tetragonal Pd₃IrHf₂ (P4mm) / r2SCAN meta-GGA / cell volume per atom: 17 A^3/atom
orthorhombic SnCaBa (Pnma) / r2SCAN+rVV10 / cell volume per atom: 38 A^3/atom
monoclinic GdTlK₂I₆ (C2) / r2SCAN+rVV10 / cell volume per atom: 46 A^3/atom
rhombohedral WNb₂Ba₄O₁₂ (R3̄m) / r2SCAN meta-GGA / cell volume per atom: 14 A^3/atom
Pd3PtAl3Si (R3) / r2SCAN meta-GGA / cell volume per atom: 14 A^3/atom
monoclinic Be₂Si₂As₃P (C2) / r2SCAN meta-GGA / cell volume per atom: 18 A^3/atom
rhombohedral Sb2Te3 (R-3m) / rev-vdW-DF2 / cell volume per atom: 33 A^3/atom [expt.: volume = 31.24 Å³/atom (diffraction)]
hexagonal Pd₅La (P6/mmm) / DFT (PBEsol) / cell volume per atom: 18 A^3/atom [expt.: volume = 17.97 Å³/atom (diffraction)]
rhombohedral Sr₈Sb₁₀O₂₇ (R3̄) / r2SCAN meta-GGA / cell volume per atom: 15 A^3/atom
Cs3P7 (P41) / r2SCAN meta-GGA / cell volume per atom: 35 A^3/atom
cubic ZnCd₂ (Fm3̄m) / r2SCAN meta-GGA / cell volume per atom: 21 A^3/atom
orthorhombic InScS₃ (Cmc2₁) / r2SCAN+rVV10 / cell volume per atom: 22 A^3/atom
SrCaZn3 (Cmcm) / r2SCAN+rVV10 / cell volume per atom: 25 A^3/atom
stannite CdCu₂SiTe₄ (I4̄2m) / r2SCAN+rVV10 / cell volume per atom: 28 A^3/atom
orthorhombic CaSrBaP₂ (Cmc2₁) / r2SCAN+rVV10 / cell volume per atom: 31 A^3/atom
cubic Ga₄SmCa (F4̄3m) / r2SCAN meta-GGA / cell volume per atom: 20 A^3/atom
cubic ZrCaF₆ (Fm3̄m) / HSEsol / cell volume per atom: 19 A^3/atom
orthorhombic Ta₂BaO₆ (Cmcm) / r2SCAN meta-GGA / cell volume per atom: 14 A^3/atom
La3Ga5O12 (Ia-3d) / HSE06 hybrid DFT / cell volume per atom: 13 A^3/atom
rhombohedral TiInN₂ (R3̄m) / DFT (PBEsol) / cell volume per atom: 11 A^3/atom
orthorhombic SnRhCuS₄ (Imma) / r2SCAN meta-GGA / cell volume per atom: 19 A^3/atom
orthorhombic VLiN₂ (Pna2₁) / r2SCAN meta-GGA / cell volume per atom: 11 A^3/atom
double perovskite PtMgLa₂O₆ / HSE06 hybrid DFT / cell volume per atom: 12 A^3/atom
monoclinic Ag₂NiBa₆ (P2₁/c) / r2SCAN+rVV10 / cell volume per atom: 43 A^3/atom
LaSnBi (Cmcm) / r2SCAN+rVV10 / cell volume per atom: 31 A^3/atom
orthorhombic GaPdSc (Pnma) / r2SCAN meta-GGA / cell volume per atom: 17 A^3/atom
hexagonal Zn₃Ag₂Sm (P6/mmm) / r2SCAN meta-GGA / cell volume per atom: 18 A^3/atom
B3 BeSe / r2SCAN+rVV10 / cell volume per atom: 17 A^3/atom
tetragonal Cu₂Ni₅Ta (I4/mmm) / r2SCAN meta-GGA / cell volume per atom: 11 A^3/atom
tetragonal Nb₅BaO₈ (P4/m) / r2SCAN meta-GGA / cell volume per atom: 13 A^3/atom
tetragonal Y₃Ge₂ (P4/mbm) / optB86b-vdW / cell volume per atom: 24 A^3/atom
tetragonal Ta₅As₄ (I4/m) / r2SCAN meta-GGA / cell volume per atom: 19 A^3/atom [expt.: volume = 18.29 Å³/atom (diffraction)]